First-principles data

When the (1-10) surface of V2Mo2O11 (P-1) is calculated with r2SCAN+rVV10, the ionization potential (semilocal DFT) is 8.16 eV and the electron affinity (semilocal DFT) is 6.53 eV. When Ca₅Pd₂ (C2/c) is calculated with r²SCAN, the magnetization M is 0.00 μ_B/atom. When a (211) slab of CrMn (Pm3̄m) is calculated with r2SCAN+rVV10, the surface energy σ is 2.15 J/m2. When WSe₂:As (N_As = 10^18 cm⁻³, T_growth = 1100 °C, anion share = 0.1) is calculated with VASP (PBEsol), the decimal logarithm of the hole number density per cubic centimetre is 17.78, the acceptor energy level is 0.0789 eV, the solid solubility as log10(atoms/cm³) is 20.11 and the supersaturation of the dopant is -0.761 eV. When AlSbO₄ (R32) is calculated with r2SCAN+rVV10, the average electron effective mass is 0.72 m_0. We ran HSE on TlTcO₄Cl₂ (I4̄) and found that its calculated electronic band gap is 3.45 eV. We ran HSE on CuHgCl₃ (C2/c) and found that its calculated electronic band gap is 1.27 eV. We ran HSE on ordered BaCd₀.₈Zn₁.₂O₃ (C2/m) and found that its calculated min. direct gap is 2.78 eV. We ran our DFT code (r2SCAN) on ZnTe:As (N_As = 10^19.3 cm⁻³, T_growth = 1000 °C, anion share = 0) (remark: in holes, at the solubility limit) and found that its base-10 logarithm of the doping limit per cm³ is 20.38. When Ba₂CeAg₂S₅ (C2/m) is calculated with r2SCAN+rVV10, the magnetization M is 0.00 μ_B/atom. We ran r²SCAN on Na₂SiTeO₆ (P1̄) and found that its ρ_calc is 4.34 g/cm³. We ran r2SCAN+rVV10 on HfSn2S6 (P-31m) and found that its magnetization M is 0.00 μ_B/atom. When the (001) surface of Ba2Ru3ZnP4 (P42/mcm) (another cut) is calculated with r2SCAN+rVV10, the surface energy σ is 1.09 J/m2. We ran r²SCAN on RbHo₃Al₁₀C₁₀ (P3̄m1) and found that its elongation of the Wulff shape is 1 and its ΔE_f (5 nm particle) is -0.242 eV atom⁻¹. When zinc-doped GaP with a dopant concentration of 10^18.5 cm⁻³, annealed at 500 °C after growth at 1000 °C, an anion share of 0.2 and a hydrogen partial pressure of 10^−2 bar is calculated with VASP (PBEsol with hybrid band edges), the decimal logarithm of the hole number density per cubic centimetre is 18.35, the solid solubility as log10(atoms/cm³) is 19.43 and the supersaturation of the dopant is -0.377 eV. When BaTiO3 (Amm2) is calculated with r2SCAN+rVV10, the volume per atom is 12.8 A^3/atom. As measured, it has a volume of 12.85 Å³/atom (diffraction). We ran r²SCAN on a (0001) slab of LaZr₂W₃Os₃ (P3̄m1) (another cut) and found that its surface energy σ is 1.66 J/m2. We ran r²SCAN on LaAl₂Ge₂ (P3̄m1) and found that its volume per atom is 22.5 A^3/atom. In experiments on it, the volume is 22.43 Å³/atom (diffraction). We ran r2SCAN+rVV10, against HSE06's band edges on Pb(Bi) in BiThI₇ (C2/m) and found that its donor energy level below the bottom of the conduction band is 2.93 eV, its acceptor charge transition level referenced to the VBM is 0.70 eV and its energy separation between the deepest defect level and the nearest band edge is 0.70 eV. When Th₃Ni₆H (R32) is calculated with r²SCAN, the ΔH_f is -0.36 eV atom⁻¹. When PbCu₂GeS₄ (P3₁21) is calculated with r2SCAN+rVV10, the ΔH_f is -0.46 eV atom⁻¹. We ran r2SCAN+rVV10 on ThCuAsO (P4/nmm) and found that its volume per atom is 16.4 A^3/atom. When a (010) slab of PtBeSi (Pnma) is calculated with r²SCAN, the surface energy σ is 0.97 J/m2. When SrPbGaF7 (C2/m) (element: F, temperature: 800, vacancies: 0) is calculated with PET-MAD, by classical dynamics (remark: an upper limit), the base-10 logarithm of the tracer self-diffusion coefficient of fluorine (or an upper bound on it) in the perfect lattice at 800 K, from molecular dynamics with a universal machine-learning potential is -8.30 cm²/s and the log₁₀ σ_ion of F (value or upper limit, 800 K, perfect crystal, uMLIP-MD) is -3.28 S/cm. We ran r²SCAN on HfO2: polar orthorhombic HfO2 with 4 C and 1 N added, and 3 O removed, in charge state +1, structure 403192 and found that its E − E_start is -6.36 eV. When germanium–silicon with 15% silicon content, grown at 575 °C and doped with gallium to 10^19.8 atoms/cm³ is calculated with VASP (PBEsol with hybrid band edges) (remark: in holes, at the solubility limit), the base-10 logarithm of the doping limit per cm³ is 20.20. We ran r²SCAN on Ca₄GeSbF (I4mm) and found that its volume per atom is 25.5 A^3/atom. When MoNi₂As₃ (P6̄m2) is calculated with r²SCAN, the ΔH_f is -0.30 eV atom⁻¹. We ran a learned potential, which relaxed it where DFT didn't on ScGeAsO6 (P312) and found that its volume of the structure optimised with an ML potential alone is 10.08 A^3/atom, its formation energy (MLIP relaxation, no DFT) is -2.397 eV atom⁻¹ and its MLIP E_hull (MLIP-relaxed structure) is 20 meV atom⁻¹. We ran r2SCAN+rVV10 on a (001) slab of ZrHg (P4/mmm) and found that its surface energy σ is 1.86 J/m2. We ran r2SCAN+rVV10 on AgNbTe₂ (P6₃mc) and found that its magnetization M is 0.00 μ_B/atom. We ran HSE on Bi₂Zr₂S₇ (R3̄m) and found that its calculated electronic band gap is 1.27 eV.